{"formula": "K₂Pb₂Te₃ (potassium lead telluride)", "sg": "Pnma, No. 62", "xc": "r²SCAN+rVV10", "volume [Å³ per atom]": 37.6}
{"formula": "Mg₂ZnO₃ (magnesium zinc oxide)", "sg": "Cmcm, No. 63", "case": "(001) surface plane", "xc": "r2SCAN", "surface energy [J/m²]": 0.83}
{"formula": "Ag₂GaAlTe₄ (silver gallium aluminum telluride)", "sg": "I4̄, No. 82", "case": "(110) surface plane", "xc": "RPBE", "adsorption energy of H by RPBE [eV]": 0.31}
{"formula": "Ba3Ti2O7", "sg": "Fmm2", "xc": "HSE06", "calculated band gap [eV]": 3.89}
{"formula": "Fe₅Ga₃Ge₂ (iron gallium germanide)", "sg": "P4/mmm, No. 123", "xc": "r2SCAN", "volume [Å³ per atom]": 13.4}
{"formula": "CsAlO₂ (cesium aluminum oxide)", "sg": "Fd3̄m, No. 227", "xc": "G0W0 with spin-orbit coupling", "calculated band gap [eV]": 7.49}
{"formula": "Zn3In2Te6", "sg": "C2", "xc": "r²SCAN+rVV10", "volume [Å³ per atom]": 31.6}
{"formula": "MoGeAs", "sg": "C2/m, No. 12", "xc": "r2SCAN", "volume [Å³ per atom]": 16.9}
{"formula": "Th2MgGa2", "sg": "P4/mbm", "xc": "r2SCAN", "bulk modulus [GPa]": 76}
{"formula": "V3Al2C", "sg": "P4132", "xc": "r2SCAN", "density [g/cm³]": 4.97, "cohesive energy [eV/atom]": 5.27, "states at Fermi level [per eV per atom]": 0.52}
{"formula": "Zr₃TlS (zirconium thallium sulfide)", "sg": "Cmcm, No. 63", "xc": "r2SCAN", "density [g/cm³]": 7.98, "energy above competing phases [meV/atom]": 9, "cohesive energy [eV/atom]": 5.29, "states at Fermi level [per eV per atom]": 0.65}
{"formula": "CdIn₄As₄Se", "sg": "R3m, No. 160", "case": "hydrogen in an interstitial position (Hᵢ)", "xc": "a hydrogen-like model (on r²SCAN+rVV10's band mass)", "remark": "a hydrogen-like estimate", "defect's donor level by HSE06, below the conduction-band bottom [eV]": 0.00, "defect's deepest level by HSE06, from the nearer band edge [eV]": 0.00}
{"formula": "Cu2BeSnTe4", "sg": "Pmn21", "xc": "r²SCAN+rVV10", "net moment [μB per atom]": 0.00}
{"formula": "TiVO4", "sg": "P2/c", "xc": "r²SCAN+U", "largest atomic moment [μB]": 0.79, "magnetisation [T]": 0.19, "lead of parallel spins over the best other order [meV per magnetic atom]": 2.4}
{"formula": "Pt₅S₄ (platinum sulfide)", "sg": "P2₁/c, No. 14", "case": "(304̄) surface plane", "xc": "r²SCAN+rVV10", "remark": "perhaps lowered by a distortion", "surface energy [J/m²]": 1.17}
{"formula": "Sr₂MoO₄ (strontium molybdenum oxide)", "sg": "Cmce, No. 64", "xc": "r²SCAN+U", "volume [Å³ per atom]": 14.5}
{"formula": "ZrNb₂C₂ (zirconium niobium carbide)", "sg": "R3̄m, No. 166", "xc": "r2SCAN", "net moment [μB per atom]": 0.00}
{"formula": "RhSb2", "sg": "P21/c", "xc": "r²SCAN+rVV10", "energy of formation [eV per atom]": -0.51}
{"formula": "Fe₅GaAl₂ intermetallic", "sg": "I4/mmm, No. 139", "xc": "r2SCAN", "energy of formation [eV per atom]": -0.16}
{"formula": "Ag₂MgSiTe₄", "sg": "I4̄2m, No. 121", "case": "sodium dopant on a magnesium site (NaMg)", "xc": "a hydrogen-like model (on r²SCAN+rVV10's band mass)", "remark": "a hydrogen-like estimate", "defect's acceptor level, above the valence-band top [eV]": 0.07, "defect's deepest level, from the nearer band edge [eV]": 0.07}
{"formula": "β-GaO(OH)", "xc": "r2SCAN", "energy of formation [eV per atom]": -1.71, "experiment": "GaO(OH) (Pnma): formation enthalpy -705.1 kJ/mol (powder, from solubility measurements and heat-capacity entropy)"}
{"formula": "Ca₁₄CdZnO₁₆ (calcium cadmium zinc oxide)", "sg": "P4mm, No. 99", "xc": "HSE06", "calculated band gap with spin-orbit coupling [eV]": 4.47, "density [g/cm³]": 3.82, "energy above competing phases [meV/atom]": 23}
{"formula": "Sr₃CaS₄ (strontium calcium sulfide)", "sg": "Cmmm, No. 65", "xc": "the study of doping limits (r²SCAN, against HSE06's band edges)", "n-type doping limit below the conduction-band bottom [eV]": -1.181, "p-type doping limit above the valence-band top [eV]": -0.33}
{"formula": "Zn₂Sn₂Sb₃P", "sg": "C2, No. 5", "case": "nitrogen in an interstitial position (Nᵢ)", "xc": "r²SCAN+rVV10", "binding energy of one added N atom [eV]": -1.74, "volume that one added N atom takes up [Å³]": 12.3, "change of the cell's net moment with one N atom added [μB]": 1}
{"formula": "HoAl3", "sg": "Pm-3m", "xc": "RPBE", "remark": "−1.44 eV on another face", "adsorption energy of OH by RPBE [eV]": -1.22}
{"formula": "LaNi₅Zn₇ intermetallic", "sg": "Imm2, No. 44", "case": "(001) surface plane", "xc": "the study of adsorption in HSE06+D4 (starting from r²SCAN's structures)", "adsorption energy of COOH by HSE06+D4 [eV]": -1.71, "adsorption energy of COOH less that of HCOO by HSE06+D4 [eV]": 1.32, "adsorption energy of HCOO by HSE06+D4 [eV]": -3.03}
{"formula": "Li₂PbGeS₄", "sg": "I4̄2m, No. 121", "xc": "the study of doping limits (r²SCAN, against HSE06's band edges)", "n-type doping limit below the conduction-band bottom [eV]": 1.14}
{"formula": "Ni₂Ir intermetallic", "sg": "Immm, No. 71", "case": "(051) surface plane", "xc": "r²SCAN+rVV10", "work function [eV]": 5.05}
{"formula": "LaRhPt₂ intermetallic", "sg": "R3̄m, No. 166", "xc": "r2SCAN", "shear modulus [GPa]": 55, "Young's modulus [GPa]": 149}
{"formula": "ZnV₂O₆ (zinc vanadium oxide)", "sg": "Pbcn, No. 60", "case": "(111) surface plane", "xc": "r2SCAN", "surface energy [J/m²]": 0.65}
{"formula": "Ag₆GeO₄(SO₄)", "sg": "I4₁/amd, No. 141", "case": "element: O", "xc": "r2SCAN", "field gradient Vzz at O [10²¹ V/m²]": 12.94, "asymmetry η of the gradient at O": 0.05, "quadrupole coupling of ¹⁷O [MHz]": 8.01, "frequency of ¹⁷O's highest NQR line [MHz]": 2.40}
{"formula": "sulvanite-type Cu3TaS4", "sg": "P-43m", "case": "(100) surface", "xc": "RPBE", "adsorption energy of H by RPBE [eV]": 0.68}